Calculated properties

Mg$_2$CaAs$_2$ in #164
functional: DFT (PBE)
atomic volume: 23.7 Å³ per atom
expt.: volume = 23.26 Å³/atom (diffraction)

BC8 C
functional: MACE-MPA-0 (machine-learned potential)
atomic volume: 5.5 Å³ per atom
expt.: C (Fd-3m): volume = 5.67 Å³/atom (diffraction)